rhombohedral GeTa3C3Sn in #160 | PET-OMAD-S (machine-learned potential) | elastic constant C44: 30.99 GPa
rhombohedral SnPbSSe in #160 | PET-OMAD-S (machine-learned potential) | elastic constant C44: 44.40 GPa | Poisson's ratio (Hill average): 0.298 | longitudinal speed of sound in a polycrystal: 3.491 km/s | transverse speed of sound in a polycrystal: 1.874 km/s | elastic Debye temperature: 210.3 K
tetragonal MnPtFe6 in #123 | MACE-MPA-0 (machine-learned potential) | elastic constant C44: 105.9 GPa | Poisson's ratio (Hill average): 0.326 | longitudinal speed of sound in a polycrystal: 4.468 km/s | transverse speed of sound in a polycrystal: 2.273 km/s | elastic Debye temperature: 330.0 K
trigonal tellurium in #154 | PBEsol | elastic constant C44: 46.79 GPa | Poisson's ratio (Hill average): 0.234 | longitudinal speed of sound in a polycrystal: 3.227 km/s | transverse speed of sound in a polycrystal: 1.902 km/s | elastic Debye temperature: 198.2 K [measured: C44 = 31.8 GPa (single crystal), Poisson's ratio = 0.33 (hexagonal), longitudinal speed of sound = 2610 m/s (hexagonal, 293 K), transverse speed of sound = 1.41 km/s (polycrystal, 98% dense, ultrasonic pulse-echo), Debye temperature = 153 K (low-temperature value)]
trigonal AlB2As3 in #156 | SevenNet-l3i5 (machine-learned potential) | elastic constant C44: 30.66 GPa | Poisson's ratio (Hill average): 0.263 | Vickers hardness (empirical estimate): 5.953 GPa | longitudinal speed of sound in a polycrystal: 5.154 km/s | transverse speed of sound in a polycrystal: 2.923 km/s | elastic Debye temperature: 380.9 K
CuAl4 in R-3m | EAM (force field) | elastic constant C44: 29.61 GPa
rhombohedral LiZn5O3F5 in #160 | SevenNet-0 (machine-learned potential) | elastic constant C44: 23.09 GPa
trigonal InGa4AlN6 in #156 | MACE-MPA-0 (machine-learned potential) | elastic constant C44: 72.34 GPa
tetragonal Mg5LaY4 in #123 | PET-OMAD-S (machine-learned potential) | elastic constant C44: 37.27 GPa
tetragonal ordered In0.5Al0.5N in #123 | PET-MAD-S 1.6 (machine-learned potential) | elastic constant C44: 197.6 GPa
rhombohedral AsPSeTe2 in #160 | PET-OMAD-S+D3(BJ) (machine-learned potential) | elastic constant C44: 32.58 GPa | Poisson's ratio (Hill average): 0.301 | longitudinal speed of sound in a polycrystal: 3.757 km/s | transverse speed of sound in a polycrystal: 2.004 km/s | elastic Debye temperature: 234.5 K
tetragonal MgTiCo6C2 in #123 | MACE-MPA-0 (machine-learned potential) | elastic constant C44: 63.18 GPa
chalcopyrite ZnGeAs2 in I-42d | SevenNet-0 (machine-learned potential) | elastic constant C44: 21.00 GPa | Poisson's ratio (Hill average): 0.364 | longitudinal speed of sound in a polycrystal: 3.991 km/s | transverse speed of sound in a polycrystal: 1.844 km/s | elastic Debye temperature: 215.8 K [measured: transverse speed of sound = 2.73 km/s, Debye temperature = 263 K (from elastic constants)]
tetragonal MnRuSn4 in #97 | SevenNet-0 (machine-learned potential) | elastic constant C44: 7.42 GPa | Poisson's ratio (Hill average): 0.411 | longitudinal speed of sound in a polycrystal: 3.244 km/s | transverse speed of sound in a polycrystal: 1.260 km/s | elastic Debye temperature: 155.5 K
rhombohedral AlScFe2O6 in #146 | PET-OMat-S (machine-learned potential) | elastic constant C44: 90.95 GPa | Poisson's ratio (Hill average): 0.293 | longitudinal speed of sound in a polycrystal: 8.341 km/s | transverse speed of sound in a polycrystal: 4.513 km/s | elastic Debye temperature: 686.0 K
cubic Al4P3N in #215 | LDA | elastic constant C44: 76.07 GPa | Poisson's ratio (Hill average): 0.264 | Vickers hardness (empirical estimate): 8.943 GPa | longitudinal speed of sound in a polycrystal: 8.381 km/s | transverse speed of sound in a polycrystal: 4.747 km/s | elastic Debye temperature: 611.6 K
bcc elemental sodium | PBEsol | elastic constant C44: 6.31 GPa | Poisson's ratio (Hill average): 0.340 [measured: C44 = 4.19 GPa (single crystal, 299 K, adiabatic), Poisson's ratio = 0.361 (Voigt-Reuss-Hill average of measured elastic constants)]
rhombohedral ordered MgSe0.2Te0.8 in #160 | MACE-MPA-0 (machine-learned potential) | elastic constant C44: 10.57 GPa
tetragonal ScAsO4 (scandium orthoarsenate) in #82 | MACE-MPA-0 (machine-learned potential) | elastic constant C44: 7.88 GPa | Poisson's ratio (Hill average): 0.292 | longitudinal speed of sound in a polycrystal: 3.930 km/s | transverse speed of sound in a polycrystal: 2.131 km/s | elastic Debye temperature: 253.7 K
trigonal Hg6SSe5 in #156 | r²SCAN (remark: doubtful) | elastic constant C44: 11.10 GPa | Poisson's ratio (Hill average): 0.382 | longitudinal speed of sound in a polycrystal: 2.958 km/s | transverse speed of sound in a polycrystal: 1.291 km/s | elastic Debye temperature: 141.3 K
rhombohedral AuAlO2 in #166 | MACE-MPA-0 (machine-learned potential) | elastic constant C44: 43.43 GPa | Poisson's ratio (Hill average): 0.310 | longitudinal speed of sound in a polycrystal: 5.330 km/s | transverse speed of sound in a polycrystal: 2.799 km/s | elastic Debye temperature: 412.5 K
hcp Al in P63/mmc | PET-MAD-S 1.6 (machine-learned potential) | elastic constant C44: 17.24 GPa
trigonal ordered ZnSe0.5Te0.5 in #156 | PET-OMat-S (machine-learned potential) | elastic constant C44: 18.91 GPa
2H-gallium(III) arsenide | MACE-MPA-0 (machine-learned potential) | elastic constant C44: 25.79 GPa | Poisson's ratio (Hill average): 0.292 | Vickers hardness (empirical estimate): 4.794 GPa | longitudinal speed of sound in a polycrystal: 4.621 km/s | transverse speed of sound in a polycrystal: 2.503 km/s | elastic Debye temperature: 289.5 K [measured: GaAs (F-43m): Knoop hardness = 750 kgf/mm² (300 K), longitudinal speed of sound = 5.12 km/s, transverse speed of sound = 3.35 km/s (300 K); GaAs (cubic, F-43m): Debye temperature = 344 K; GaAs (sphalerite, F-43m): Poisson's ratio = 0.29]